First-principles data

intermetallic Ti2V2Pd (space group No. 139)
functional: r2SCAN
ħω_p (intraband, unscreened): 4.10 eV
lowest bare plasma energy over all polarisations: 2.57 eV
lowest plasmon energy: 10.95 eV
−ε1/ε2 at 633 nm: 0.25
percentage of solar radiation absorbed by an opaque slab: 36 %
luminous transmittance of a 10 nm thick film: 21 %

CaMg6Cu6 (space group Immm)
functional: r2SCAN
ħω_p (intraband, unscreened): 5.90 eV
lowest bare plasma energy over all polarisations: 5.75 eV
lowest plasmon energy: 11.04 eV
−ε1/ε2 at 633 nm: 2.7
percentage of solar radiation absorbed by an opaque slab: 18 %
luminous transmittance of a 10 nm thick film: 42 %

CaNi2As2 (space group P4/nmm)
functional: r2SCAN
ħω_p (intraband, unscreened): 4.02 eV
lowest bare plasma energy over all polarisations: 3.22 eV
lowest plasmon energy: 16.49 eV
−ε1/ε2 at 633 nm: 0.58
percentage of solar radiation absorbed by an opaque slab: 42 %
luminous transmittance of a 10 nm thick film: 47 %
experiment: CaNi2As2 (I4/mmm): plasma energy = 4.34 eV (single crystal, in the basal plane, 300 K, ab-plane reflectance)

Cs3Tl2Br5Cl2 (space group No. 139)
functional: r2SCAN+rVV10
ħω_p (intraband, unscreened): 2.36 eV
lowest bare plasma energy over all polarisations: 0.08 eV
lowest plasmon energy: 1.45 eV
interband absorption edge: 2.13 eV
energy width of the transparent range above the plasmon: 0.68 eV
percentage of solar radiation absorbed by an opaque slab: 73 %